DFT results

Within HSE06, Hf4NiGe (100) (space group I422, No. 97) (t_film = 9.7 Å) is found to have an electronic DOS in a window of about ±0.2 eV centered on the Fermi energy of 0.792 states/eV per atom.

BaN3Cl (010) (space group P21/m, No. 11) (t_film = 4.4 Å) was studied in HISS, where its IP equals 7.7 eV.

Within HSE06, ordered GaAs0.6Sb0.4 (100) (space group I-4m2, No. 119) (t_film = 4.1 Å) is found to have an IP of 5.2 eV.

Cs2SnBr2Cl4 (space group I4/mmm, No. 139) was studied in HSE06+SOC, where its calculated energy of the lowest unoccupied state relative to the highest occupied state equals 3.205 eV.

Experimentally, TiO2 (P42/mnm) has a band gap of 3.0 eV (rutile, direct). Within GFN1-xTB (tight binding), rutile TiO2 is found to have a calculated maximum bandgap in the neighbourhood of the Fermi energy of 1.493 eV and a calculated energy of the lowest unoccupied state relative to the highest occupied state of 1.493 eV.

Within LDA, TiV3S8 (space group Immm, No. 71) (remark: doubtful: it includes the strain energy of another functional's geometry) is found to have a ΔE_f of -1.0 eV/atom.

Within HSE06, Zn substituting for Cu (site 3 of 3) in ordered YCu2Sn0.5Ge1.5 (space group C222, No. 21) (sublattice concentration 1/12) is found to have an electronic DOS in a window of about ±0.4 eV centered on the Fermi energy of 0.231 states/eV per atom.

Within HSE06, the neutral Cl vacancy in a sheet of CaOCl (periodic cell with 24 atoms) is found to have a calculated maximum bandgap in the neighbourhood of the Fermi energy of 3.191 eV, a calculated energy of the lowest unoccupied state relative to the highest occupied state of 3.191 eV, a net spin magnetisation per cell of 1 μB and a largest on-site spin moment of 0.505 μB.

When LaSi (Pnma) is measured, the band gap is 0 eV (a metal, no gap). Within HISS+SOC, LaSi (space group Cmcm, No. 63) is found to have a calculated band gap of 0.0 eV.

Sn substituting for In (site 4 of 8) in In4TeSe2S (space group Pm) (1 in 16) was studied in PET-OMat-S+D3(BJ) (machine-learned potential), where its ΔE_sub equals 0.8 eV.

Within HSE12s, La5RuSn2 (010) (space group Pbam, No. 55) (t_film = 12.5 Å) is found to have a calculated band gap of 0.0 eV.

As measured, MoO3 (orthorhombic alpha-MoO3, Pnma) has a band gap of 3.2 eV. epsilon-MoO3 was studied in HISS, where its calculated maximum bandgap in the neighbourhood of the Fermi energy equals 3.909 eV and its calculated energy of the lowest unoccupied state relative to the highest occupied state equals 3.909 eV.

ordered TaNbSe1.5S1.5 (space group Pm, No. 6) was studied in PET-OMat-S (machine-learned potential), where its aggregate shear-wave velocity V_S equals 2.296 km/s and its elastic Debye temperature θ_D equals 282.4 K.

Within r²SCAN, a neutral In interstitial in CuIn4MnSe8 (space group R3m) (28-atom cell, from the pure elements) is found to have a defect formation energy of -0.4 eV.

ScOBr (space group Pmmn, No. 59) was studied in HSEsol, where its calculated smallest direct gap equals 4.833 eV.

Within vdW-DF-cx, a slab cut parallel to the (0001) plane of La2Pt6Zn (around 12 Å in thickness, indices relative to the ordered structure's axes) is found to have an electronic DOS in a window of about ±0.2 eV centered on the Fermi energy of 0.254 states/eV per atom.

Pt substituting for Ir in BaIr2RhGa4 (space group R-3m) (1 in 8) was studied in HSE06, where its ΔE_sub equals -0.7 eV.

TiCoNi2Si2 (space group P21/m, No. 11) was studied in PBEsol, where its electronic DOS in a window of about ±0.4 eV centered on the Fermi energy equals 0.669 states/eV per atom, its G_VRH equals 85.23 GPa, its E_VRH equals 225.0 GPa, its Hill-averaged Poisson ratio equals 0.320, its aggregate compressional wave velocity V_P equals 6.968 km/s and its aggregate shear-wave velocity V_S equals 3.586 km/s.

CaTlInPbBr6 (space group R3, No. 146) was studied in mBEEF, where its average volume per atom equals 38 Å³ per atom.

P substituting for S (site 2 of 2) in MgCd2S3 (space group Immm, No. 71) (sublattice concentration 1/15) was studied in r2SCAN-L (remark: doubtful: it includes the strain energy of another functional's geometry), where its ΔE_sub equals 2.7 eV.

Within PBEsol, Zr substituting for Cu in Ca2CuO3 (space group Immm) (11.1% Zr) is found to have an electronic DOS in a window of about ±0.4 eV centered on the Fermi energy of 0.200 states/eV per atom.

Within PBEsol, the neutral N interstitial in NiSbAs (space group Pmn21, No. 31) (24-atom supercell, elemental reference states) is found to have a defect formation energy of 2.2 eV.

Within HSEsol, AuAg (110) (space group Pmma, No. 51) (t_film = 12.2 Å) is found to have a calculated band gap of 0.0 eV.

Al substituting for Ni in ZrNiSi (space group P4/nmm, No. 129) (sublattice concentration 1/8) was studied in r²SCAN, where its ΔE_sub equals 0.5 eV.